{"compound": "Mg3Ti2Al18", "space_group": "Fd-3m, No. 227", "method": "r2SCAN", "formation energy from the elements [eV atom⁻¹]": -0.17}
{"compound": "Ca2CeWO6", "space_group": "R-3, No. 148", "method": "r2SCAN+U", "splitting between the top valence band and the next same-spin band [eV]": 0.56}
{"compound": "ordered LaSb0.8As0.2", "space_group": "I4/mmm, No. 139", "method": "r2SCAN+rVV10", "reflectivity at 450 nm [%]": 37, "reflectivity at 550 nm [%]": 36, "reflectivity at 633 nm [%]": 34, "reflectivity at 650 nm [%]": 35}
{"compound": "K2Cd2OSe2", "space_group": "C2/m, No. 12", "method": "HSE06", "calculated Eg (direct) [eV]": 2.39, "calculated band gap with SOC [eV]": 2.34}
{"compound": "La2Au2Sb", "space_group": "P4/mbm, No. 127", "method": "r2SCAN+rVV10", "formation energy from the elements [eV atom⁻¹]": -0.99}
{"compound": "Sc4MoSi3", "space_group": "I4/mcm", "method": "r2SCAN", "atomic volume [A^3/atom]": 17.8}
{"compound": "ScHfIr6", "space_group": "P4/mmm, No. 123", "system": "193Ir Mössbauer spectroscopy", "method": "r2SCAN", "average Mössbauer isomer shift (IS) referenced to iridium metal [mm/s]": 0.61}
{"compound": "K3NaV2O7", "space_group": "C2/m, No. 12", "method": "r2SCAN", "formation energy from the elements [eV atom⁻¹]": -2.47}
{"compound": "Na2RhO3", "space_group": "C2/m, No. 12", "method": "r2SCAN", "charge-current spin polarization Pj [%]": -100}
{"compound": "LaPtZn2Ga", "space_group": "Imm2, No. 44", "method": "r2SCAN", "interband imaginary permittivity ε″ at 3 eV": 9.5, "interband imaginary permittivity ε″ at 5 eV": 6.3}
{"compound": "Sc3IrAu2", "space_group": "P4/mmm, No. 123", "method": "r2SCAN", "ωp [eV]": 5.05, "rms electron group velocity at EF [×10⁵ m/s]": 5.40, "resistivity–mean free path product (ρλ) [×10⁻¹⁶ Ω m²]": 11.2, "lowest free-carrier plasma energy [eV]": 3.90, "largest principal plasma frequency [eV]": 5.54, "best-axis ρλ [×10⁻¹⁶ Ω m²]": 9.63}
{"compound": "Cr2Se3", "space_group": "R-3m", "method": "r2SCAN+rVV10", "atomic volume [A^3/atom]": 20.3, "measured": "Cr2Se3 (R-3): volume = 19.49 Å³/atom (diffraction)"}
{"compound": "Pd3Cu3B", "space_group": "Fd-3m, No. 227", "method": "r2SCAN", "ωp [eV]": 3.84, "rms electron group velocity at EF [×10⁵ m/s]": 5.41, "resistivity–mean free path product (ρλ) [×10⁻¹⁶ Ω m²]": 18.6}
{"compound": "Cs2K3AuP2", "space_group": "P6_3/mmc, No. 194", "method": "r2SCAN+rVV10", "electron DOS effective mass [m0]": 0.38, "Nc at 300 K [cm^-3]": 5.8e+18, "gap to the next-higher conduction band [eV]": 0.26, "hole effective mass mh* [m0]": 1.4, "hole DOS mass mdh [m0]": 3.3, "valence-band effective DOS at 300 K [cm^-3]": 1.5e+20}
{"compound": "AgSiTeO6", "space_group": "C2/c, No. 15", "method": "r2SCAN", "Si–O nearest-neighbor distance [Å]": 1.76, "Te–O nearest-neighbor distance [Å]": 1.90, "Ag–O nearest-neighbor distance [Å]": 2.18}
{"compound": "Ni2Te3", "space_group": "R-3c", "method": "r2SCAN", "remark": "metallic, and in good metals electrons carry most of the heat", "Pugh's ductility index (B/G)": 2.81, "compressional wave velocity [km/s]": 4.00, "transverse speed of sound [km/s]": 1.96, "average sound speed v_avg [km/s]": 2.20, "Debye temperature TD [K]": 236, "minimum lattice thermal conductivity [W/m-K]": 0.57}